First-principles data

beta-molybdenum monoboride, (100) biaxial strain, ε = +1% by r2SCAN meta-GGA => mean atomic volume 10.4 Å³/atom; vs measured: unstrained MoB (I41/amd): volume = 10.23 Å³/atom (diffraction)
ZnPb2Se2Te (I-4m2) by SevenNet-0 (machine-learned potential) => formation energy -0.45 eV/atom
ZrFeMnGe2 (I-4m2), (110) in-plane biaxial strain of +3%, no out-of-plane cell relaxation by DFT (PBEsol) => electronic density of states near the Fermi level (within about 0.2 eV) 0.720 states/eV per atom, spin polarization ratio near the Fermi energy -14.58 %, largest atomic spin magnetic moment 2.478 μB, direction-averaged in-plane stress σip (positive for tension) 9.522 GPa
HgMgTe2 (P3m1) by DFT (PBEsol) (remark: doubtful: the gap is so narrow that the bands may be inverted) => conduction-band effective mass 0.04 m0
In2PAs (P3m1) by GFN1-xTB (tight binding) => mean atomic volume 27.2 Å³/atom
Al5Ti4Sc (P4/mmm), at the lattice parameters of ScTi4In5 by r2SCAN meta-GGA => total magnetic moment per atom 0.34 μB per atom
Nb2CaBaO6 (P4/mmm) by HSE06 hybrid DFT => computed Eg 0.00 eV
NbTiIr6 (P-6m2) by PET-OMAD-S (machine-learned potential) => formation energy -0.66 eV/atom
BaAl2TiO6 (R32) by r2SCAN meta-GGA => formation energy -2.94 eV/atom
Na3CrH6 (C2/m), -1.5% biaxial strain in the (001) plane by HSE06 hybrid DFT => total magnetic moment per atom 0.30 μB per atom
Co2NiTi (P4/mmm) by r2SCAN meta-GGA (remark: doubtful) => formation energy -0.29 eV/atom
Mn2CaO5 (Pmmn), at the lattice parameters of CaV2O5 by PBEsol+DMFT => maximum long-time d-shell magnetic moment in the paramagnetic phase 2.850 μB, largest instantaneous d-electron local moment 3.071 μB
C4H20B4Cl2N2O6 (P-1) by mBJ => computed Eg 6.15 eV
PtCo7 (Fm-3m), (001) biaxial strain, ε = +2% by PBEsol+SOC => electronic density of states near the Fermi level (within about 0.2 eV) 1.173 states/eV per atom, largest atomic spin magnetic moment 1.766 μB, largest magnitude of the atomic orbital moment μL 0.073 μB
Pt3Tl2SeS (R3m) by MACE-MPA-0 (machine-learned potential) (remark: doubtful: it relaxed to a cell whose proportions differ from the given one's by over 8%) => formation energy -0.23 eV/atom
Pt2HfSe3Te3 (P3m1) by HSE06+D3(BJ) => electronic density of states near the Fermi level (within about 0.2 eV) 0.144 states/eV per atom
Cu9NTe3 (Pm-3m) by HSE06 hybrid DFT => computed Eg 0.00 eV
Co2PdSi2 (P4/mbm), +2.4% biaxial strain in the (100) plane by r2SCAN meta-GGA => c 2.689 Å, theoretical density 7.852 g/cm³, average nearest-neighbor distance 2.365 Å, distance from silicon to the closest atom in its first coordination shell 2.334 Å, d_max from Si to its first coordination shell 2.818 Å, lattice strain perpendicular to the (100) planes -1.947 %
Pb5SnSe5Te (P2/m), pressurized to 3 GPa by MACE-MPA-0 (machine-learned potential) => mean atomic volume 28.9 Å³/atom
C6H8I4Hg2N2 (P-1), at 4 GPa by HSE12 => computed direct gap Eg,dir 2.884 eV
Pt2SnTiS8 (C2/m), uniaxial strain ε = +0.8% along [001] by GFN1-xTB (tight binding) => mean atomic volume 19.1 Å³/atom
Zn2CaO3 (P3m1), pressurized to 6 GPa by DFT (PBEsol) => lowest zone-center optical phonon frequency (negative if imaginary) 35.92 1/cm
Ni2Fe7 (P-3m1), (0001) biaxial strain, ε = +2.4% by r2SCAN meta-GGA => electronic density of states near the Fermi level (within about 0.2 eV) 0.588 states/eV per atom, spin polarization ratio near the Fermi energy -53.85 %, largest atomic spin magnetic moment 3.063 μB, orbital part of the moment on the most strongly magnetic element 0.049 μB, strain energy per atom 15.41 meV atom⁻¹, direction-averaged in-plane stress σip (positive for tension) 8.620 GPa
Y2CF2 (P-3m1) by DFT (PBEsol) => C33 157.1 GPa, C44 84.92 GPa, ν (Hill average) 0.250, isotropic aggregate VP 6.425 km/s, polycrystalline shear wave velocity 3.709 km/s, θD from the mean sound velocity 503.8 K
PuNaCO5 (P6_3/mmc), (11-20) biaxial strain, ε = +2.4% by DFT (PBEsol) => total magnetic moment per atom 0.38 μB per atom
wolframite-type nickel molybdate (P2/c), pressurized to 10 GPa by DFT (PBEsol) => total magnetic moment per atom 0.33 μB per atom
C26H17F2NO4 (P-1), at 6 GPa by HSE06+D3(BJ) (remark: doubtful: the cell isn't fully relaxed) => lowest zone-center optical phonon frequency (negative if imaginary) 48.08 1/cm
MnTiVO4 (Cm), +1.6% biaxial strain in the (010) plane by HSE06 hybrid DFT => largest atomic spin magnetic moment 4.482 μB
CClSb (I4mm) by PBEsol+D3(BJ) (remark: doubtful) => harmonic mean of the directional hole effective masses 1.545 m0
lithium nitrate (LiNO3) (R-3c), uniaxial strain ε = +1.5% along [1-100] by DFT (PBEsol) => strain energy per atom 0.377 meV atom⁻¹, stress along the uniaxial loading direction (positive for tension) 1.314 GPa
Heusler InPd2Mn, (001) biaxial strain, ε = +2% by DFT-LDA => electronic density of states near the Fermi level (within about 0.2 eV) 0.533 states/eV per atom, ⟨vF⟩ 5.888 10⁵ m/s, spin polarization ratio near the Fermi energy -29.83 %, largest atomic spin magnetic moment 3.610 μB, E_MCA (positive: easy axis, negative: easy plane) 0.040 meV atom⁻¹, volumetric magnetocrystalline anisotropy Kmc (positive for easy axis, negative for easy plane) 0.423 MJ/m³; vs measured: unstrained InPd2Mn (cubic, Fm-3m): ordered moment = 4.3 μB (for Mn, 4.2 K)
Ca3SiO (Imma), uniaxial strain ε = -1% along [100] by evGW@r²SCAN => computed direct gap Eg,dir 0.926 eV; vs measured: unstrained Ca3SiO (Imma): band gap = 0.87 eV (powder, diffuse reflectance)